DFT results

crystal	symmetry	case	method	volume per atom [Å³/atom]	measured
R8 Si	-	ε_[0001] = -0.5%, uniaxial	r²SCAN	18.2	unstrained Si (Fd-3m): volume 20.02 Å³/atom (diffraction)
ordered PbSe0.5Te0.5	C2/m, no. 12	P2/m ordering, 50% unlike pairs	GGA-PBE	32.4	-
Mg6S3Te2Se	P31m, no. 157	-	revPBE+D3	26.3	-
antiperovskite RhFe3N	Pm-3m, no. 221	-0.5% biaxial strain parallel to (001)	GGA-PBEsol	10.7	-
zinc-blende GaAs	F-43m	+2% biaxial strain in the (110) plane	GGA-PBE	24.7	unstrained GaAs (F-43m): volume 22.59 Å³/atom (diffraction)
WTaSe4	P-6m2, no. 187	ε_[11-20] = +1.5%, uniaxial	PBE+D3(BJ)	20.6	-
ordered Ga0.5Al0.5Sb0.25As0.75	Fmm2, no. 42	3 GPa	GGA-PBEsol	23.3	-
HfGe2SiO8	Pmmm, no. 47	ε_[001] = +1%, uniaxial	GGA-PBEsol	10.0	-
CuCo	P4/nmm, no. 129	-	GGA-PBEsol	10.9	-
CdBi2O4	I4/mmm, no. 139	4 GPa	PET-MAD-S 1.6 (machine-learned potential)	14.5	CdBi2O4 (I41/amd) at ambient pressure: volume 17.49 Å³/atom (293 K, diffraction)
ordered AlP0.5As0.5	R3m, no. 160	1 GPa	GFN1-xTB (tight binding)	21.2	-
Zr5Bi3As	P63/mcm	-	MACE-MPA-0 (machine-learned potential)	22.4	-
ordered PbS0.25Se0.25Te0.5	C2/m, no. 12	-	LDA	28.8	-
CrPt2CoO4	P-1	+1.6% biaxial strain in the (010) plane	PET-OMat-S (machine-learned potential)	11.3	-
PbSnSTe	Pmm2	+1% biaxial strain in the (001) plane	LDA	29.5	-
PtCrS4	P2/m, no. 10	-	rev-vdW-DF2	17.5	-